[DFT-PBEsol] Hf4Ru3Ir [I4/mmm, tetragonal]: V/N = 16.6 Å^3/atom
[DFT-PBEsol] InAl3SbAs3 [Pmm2, orthorhombic]: V/N = 25.7 Å^3/atom
[DFT-PBEsol] HfTa4CN3 [Cm, monoclinic]: V/N = 11.8 Å^3/atom
[PET-OMAD-S (machine-learned potential)] rutile WO2 [P42/mnm]: V/N = 11.0 Å^3/atom [experiment: WO2 (P21/c): volume = 11.09 Å³/atom (diffraction)]
[DFT-PBEsol] LaYC4 [P4/nmm]: V/N = 15.0 Å^3/atom
[PET-OMAD-S (machine-learned potential)] Zr2Nb2Ru [R3m]: V/N = 17.9 Å^3/atom
[SevenNet-0 (machine-learned potential)] Li2MgNi3H9 [P-3m1]: V/N = 7.3 Å^3/atom
[SevenNet-0 (machine-learned potential)] MgCuSTe [Cc, monoclinic] (remark: doubtful: it relaxed to a cell whose proportions differ from the given one's by over 8%): V/N = 24.4 Å^3/atom
[MACE-MPA-0 (machine-learned potential)] HfFeIr2Co2Ga2 [P-4m2, tetragonal]: V/N = 14.0 Å^3/atom
[DFT (r2SCAN)] Sc2ZrNiCu2Al3 [Amm2, orthorhombic]: V/N = 16.2 Å^3/atom
[DFT-PBEsol] Co3AuN [Pm-3m, cubic]: V/N = 10.8 Å^3/atom
[PET-MAD-S 1.6 (machine-learned potential)] BaCa2P2 [P-3m1, trigonal]: V/N = 30.9 Å^3/atom